First-principles data

Within PBE+D3, 2H-SiC in P6_3mc, hexagonal (remark: doubtful: it includes the strain energy of another functional's geometry) is found to have a formation energy from the elements of -0.25 eV per atom. In the lab, SiC (phase not stated) shows a formation enthalpy of -15 kcal/mol (298 K).
The (10-10) surface of NiAg in R-3m (6.2 Å film) was studied in LDA, where its WF equals 4.97 eV.
In6Te4SeS in Cm was studied in PBE+D3(BJ), where its hole effective mass (harmonic mean over directions) equals 0.253 m0 and its E_mix (ref. In6Se5S and In6Te5S, both Cm) equals 6.092 meV atom⁻¹.
Within RPBE, a tetragonal LaIrSi3(100) slab in I4mm, tetragonal (d_slab = 8.6 Å) is found to have a computed band gap of 0.00 eV. When bulk LaIrSi3 (I4mm) is measured, the band gap is 0 eV (a metal, no gap).
triclinic H5As3O10 in P-1, triclinic was studied in r2SCAN+D3(BJ), where its formation energy from the elements equals -1.21 eV per atom. Experimentally, (As2O5)3(H2O)5 (phase not stated) has a formation enthalpy of -1007.5 kcal/mol (298 K).
A neutral vacancy on the silicon sublattice (V(Si)) (site 1 of 2) in tetragonal HfZrSi2O8 in I-4, tetragonal (simulation box of 24 atoms) was studied in PBE, where its M_tot per cell equals 4 μB.
Within revPBE, an orthorhombic Nb2AsP(100) slab in Imm2, orthorhombic (d_slab = 6.8 Å) is found to have a N(E) within ~0.2 eV of E_F of 0.663 states/eV per atom.
Sb substituting for Si (site 7 of 8) in Si4GeC in Pm (1 in 24) was studied in PBE, where its N(E) within ~0.4 eV of E_F equals 0.199 states/eV per atom.
Within PBE, PbSiC2 in P-4m2 is found to have a unit cell dimension a of 3.387 Å and a unit cell dimension c of 4.907 Å.
TaV2Nb3C6 in C2/m was studied in PBE, where its atomic volume equals 10.6 Å^3/atom.
Within PBEsol, a (110)-cut slab of TaAl (thickness ≈ 12 Å, indexed as {100} in the underlying cubic cell, In substituted for the outermost Al) is found to have a WF of 4.11 eV.
A neutral vacancy on the germanium sublattice (V(Ge)) in α-quartz GeO2 (simulation box of 27 atoms) was studied in PBE (remark: doubtful), where its maximum local spin moment equals 0.829 μB.
Within PBE+D4, a rhombohedral Al5P2As3(11-20) slab in R3m, rhombohedral (d_slab = 8.0 Å) is found to have an electron affinity χ of 4.17 eV.
monoclinic Ga4PAs2Sb in Pm, monoclinic was studied in PBEsol, where its formation energy from the elements equals -0.24 eV per atom.
trigonal Ge2As2Te5 in P-3m1, trigonal was studied in HSEsol, where its computed largest spacing between adjacent energy levels near the Fermi level equals 0.522 eV and its computed energy gap between occupied and unoccupied states equals 0.522 eV.
Within PBEsol, a neutral vacancy on the nitrogen sublattice (V(N)) (site 2 of 3) in orthorhombic HfTiNbN3 in Imm2, orthorhombic (30-atom cell, chemical potentials of the pure elements) (remark: doubtful) is found to have a defect formation energy of 2.88 eV.
A neutral gallium interstitial (Ga(i)) in monoclinic GaAlN2 in Cm, monoclinic (simulation box of 48 atoms) was studied in r2SCAN+D3(BJ)-ATM, where its computed largest spacing between adjacent energy levels near the Fermi level equals 1.311 eV and its computed energy gap between occupied and unoccupied states equals 0.771 eV.
Within r2SCAN, As substituting for Ge in Si7Ge in P-43m (1 in 4) (remark: doubtful) is found to have a M_tot per cell of 0.462 μB and a maximum local spin moment of 0.010 μB.
Within MACE-MPA-0 (machine-learned potential), orthorhombic HfTiSi2 in Pmc2_1, orthorhombic is found to have a formation energy from the elements of -0.77 eV per atom.
A (111)-cut slab of Mo (film thickness ~10 Å) was studied in PBEsol, where its N(E) within ~0.2 eV of E_F equals 0.744 states/eV per atom.
The (100) surface of Cd5S2Se2Te in Imm2 (4.3 Å film) was studied in r2SCAN (remark: doubtful: it includes the strain energy of another functional's geometry), where its γ_surf equals 0.30 J m⁻².
a marcasite-type RuP2(110) slab in Pnnm, orthorhombic (d_slab = 7.7 Å) was studied in PBE (remark: doubtful: it includes the strain energy of another functional's geometry), where its γ_surf equals 1.78 J m⁻².
Within PET-OMat-S (machine-learned potential), Na2Te in Fm-3m is found to have an atomic volume of 32.9 Å^3/atom. When it is measured, the volume is 32.42 Å³/atom (diffraction).
Within PBE, rhombohedral ScInGaAlS6 in R3, rhombohedral is found to have an atomic volume of 20.1 Å^3/atom.
Within rev-vdW-DF2, a neutral hydrogen interstitial defect (H(i)) in orthorhombic WMoO6 in Amm2, orthorhombic (simulation box of 32 atoms) is found to have a maximum host-atom displacement Δr_max of 0.599 Å.
Ni substituting for Co in TiMoCo in Ima2 (1 in 8) was studied in r2SCAN, where its N(E) within ~0.4 eV of E_F equals 0.979 states/eV per atom.
monoclinic CoCu3 in C2/c, monoclinic was studied in PBEsol, where its atomic volume equals 11.1 Å^3/atom.
Within HSE06, hexagonal BaSrMn2O6 in P-6m2, hexagonal (remark: not the ground state) is found to have a net magnetic moment μ of 0.60 μB per atom.
Within PBE, a trigonal NiCuAl(11-20) slab in P3m1, trigonal (d_slab = 6.7 Å) is found to have a γ_surf of 1.45 J m⁻².
Within AM05, rhombohedral NiAl in R-3m, rhombohedral (remark: doubtful: it includes the strain energy of another functional's geometry) is found to have a formation energy from the elements of -0.42 eV per atom. In experiments on NiAl (Pm-3m), the formation enthalpy is -118.5 kJ/mol (298 K).
an orthorhombic CoNiB2(100) slab in Pmn2_1, orthorhombic (d_slab = 5.9 Å) was studied in LDA, where its total DOS at the Fermi energy equals 0.630 states/eV per atom.
Within PBE, a cubic TaCoSb(110) slab in F-43m, cubic (d_slab = 8.4 Å) (remark: doubtful: the gap is so narrow that the bands may be crossed or inverted) is found to have a computed band gap of 0.05 eV.